Calculated properties

Crystal, Symmetry, System, lab value, Theory, Remark, Result
SnGeSi2O8, Cmm2, +1.2% uniaxial strain along [100], -, WC, -, calculated E_g 2.10 eV
RuBaN2, R3m, -, -, rev-vdW-DF2, -, crystal density 6.486 g/cm³; average nearest-neighbor distance ⟨d_NN⟩ 2.041 Å; lattice parameter a 3.444 Å; length of lattice vector c 19.92 Å; mean Ba-site bond distance (CN = 3) 2.478 Å
CdI2-type HfSe2, -, shear strain of +1.5% between the [11-20] and [0001] directions, -, PBE+D3(BJ), without LO-TO splitting, highest optical phonon frequency at Γ 219 cm-1
10H-ZnS, P6_3mc, relaxed from P63mc, "volume = 19.76 Å³/atom (10-layer polytype, diffraction)", r²SCAN, -, volume per atom 19.6 Å3/atom